Simulation summary

When intermetallic NiCu2Sn4 in C2/m, no. 12 is calculated with DFT-PBEsol, the V/N is 19 Å^3/atom.
When SrCuSb in P63/mmc is calculated with HISS+SOC, the calculated energy band gap is 0.5 eV.
We ran DFT (r2SCAN) on C7 Si2 Ti2 W3 in R3m, no. 160 and found that its electronic DOS in a window of about ±0.4 eV centered on the Fermi energy is 0.376 states/eV per atom.
When Hf5 S1 Se5 Te4 in P3m1, no. 156 is calculated with rev-vdW-DF2, the formation enthalpy is -1.2 eV/atom.
We ran DFT (r2SCAN) on Mn2NiMoO6 (manganese nickel molybdenum oxide) in R3, no. 146 (remark: doubtful) and found that its electronic DOS in a window of about ±0.2 eV centered on the Fermi energy is 0.487 states/eV per atom, its spin polarization ratio near the Fermi energy is -71.61 % and its largest single-site spin moment (m_max) is 3.553 μ_B.
We ran DFT (r2SCAN) on Al7P5Sb2 in R3m and found that its formation enthalpy is -0.5 eV/atom.
We ran PET-OMat-S (machine-learned potential) on Rb2Cu2HfTe4 (rubidium copper hafnium telluride) in C2/m, no. 12 and found that its lowest zone-center optical phonon frequency (negative if imaginary) is 17.20 cm-1.
We ran hybrid DFT (HSE06) on C1 Mg1 Sc2 Sn1 in P4/mmm, no. 123 (remark: doubtful: it includes the strain energy of another functional's geometry) and found that its formation enthalpy is -0.7 eV/atom.
We ran DFT (r2SCAN) on intermetallic TiNbCu4Al2 in P4/mmm, no. 123 (+1% (001) biaxial strain) and found that its a-axis lattice constant is 2.871 angstrom, its c is 26.74 angstrom, its D_calc is 6.763 g/cm3, its average nearest-neighbor distance is 2.580 angstrom, its d_min(Ti–first shell) is 2.709 angstrom and its longest Ti bond length in the first coordination shell is 2.871 angstrom.
We ran DFT (LDA) on Cu1 O3 Si1 in Pmma, no. 51 (-0.8% (001) biaxial strain) (remark: not the ground state) and found that its magnetic moment per atom is 0.2 μB/atom.
We ran hybrid DFT (HSE06) on MoPd3 in Pm-3m (remark: doubtful: it includes the strain energy of another functional's geometry) and found that its formation enthalpy is 0.0 eV/atom.
When Li2LaSi2 in P4/mmm is calculated with vdW-DF2, the calculated energy band gap is 0.0 eV.
We ran DFT (r2SCAN) on MnCo2Zn in Fm-3m and found that its formation enthalpy is 0.0 eV/atom.
We ran r²SCAN+D3(BJ) on C2H6N4Se2 in P2_1/c, no. 14 and found that its V/N is 11 Å^3/atom.
We ran DFT-PBEsol on BaV5O8 (barium vanadium oxide) in P4/m, no. 83 and found that its formation enthalpy is -2.5 eV/atom.
When As1 C2 Ge1 Mn4 in P-6m2, no. 187 is calculated with hybrid DFT (HSE06) (remark: doubtful), the formation enthalpy is 0.2 eV/atom.
We ran DFT-PBEsol on Sn2Ge3Se5 in Immm (+3% biaxial strain in the (001) plane, other dimensions held) and found that its calculated energy band gap is 0.0 eV. In the lab, Sn0.40Ge0.60Se (Pnma) shows a band gap of 1.05 eV (nanostructure, diffuse reflectance).
When InGaTa2O8 (indium gallium tantalum oxide) in Cm, no. 8 is calculated with N12, the harmonic average of the effective mass of holes over crystal directions is 3.149 mₑ.
When In2H2FBr3 in P3m1 is calculated with PET-MAD-S 1.6+D3(BJ) (machine-learned potential), the formation enthalpy is -0.7 eV/atom.
We ran PBEsol+D3(BJ) on CSe2 in P42/mnm (at 1 GPa) and found that its calculated energy band gap is 2.2 eV.
When C1 Cd1 N2 in I-42d, no. 122 (cell parameters taken from ZnCN2) is calculated with HSE06@PBE, the calculated min. direct gap is 3.725 eV.
When Ti3Si4C7 in R3m (+2.4% biaxial strain in the (0001) plane) is calculated with WC, the calculated energy band gap is 0.9 eV.
When MgV2S4 (magnesium vanadium sulfide) in Fd-3m, no. 227 (parallel (FM) spin order) is calculated with DFT (r2SCAN), the V/N is 19 Å^3/atom.
We ran MS-B86bl on MnTiSb2 (manganese titanium antimonide) in P-3m1, no. 164 (parallel (FM) spin order) and found that its electronic DOS in a window of about ±0.4 eV centered on the Fermi energy is 0.524 states/eV per atom, its spin polarization ratio near the Fermi energy is 8.02 % and its largest single-site spin moment (m_max) is 3.686 μ_B.
We ran PET-OMat-S (machine-learned potential) on CsUAuS3 in Cmcm and found that its lowest zone-center optical phonon frequency (negative if imaginary) is 28.53 cm-1.
When C7H4Br2S in P2_1/m, no. 11 is calculated with r²SCAN+rVV10, the V/N is 14 Å^3/atom.
When intermetallic MoRu4Al3 in P4/mmm, no. 123 is calculated with DFT (r2SCAN), the calculated energy band gap is 0.0 eV.
We ran DFT-PBEsol on Mg6 O5 Se1 in C2/m, no. 12 and found that its formation enthalpy is -2.3 eV/atom.
When intermetallic YIn4 in P2_1/m, no. 11 is calculated with DFT (r2SCAN), the electronic DOS in a window of about ±0.2 eV centered on the Fermi energy is 0.388 states/eV per atom.
When Rh5Pt3 in I-4m2 is calculated with DFT-PBEsol, the V/N is 14 Å^3/atom.
When C4 Hf1 Si2 W1 in P3m1, no. 156 (P3m1 ordered phase, 30% dissimilar pairs) is calculated with PET-OMAD-S (machine-learned potential), the V/N is 12 Å^3/atom.
We ran DFT (r2SCAN) on intermetallic Co2Pd2Ni3 in C2/m, no. 12 and found that its magnetic moment per atom is 1.0 μB/atom.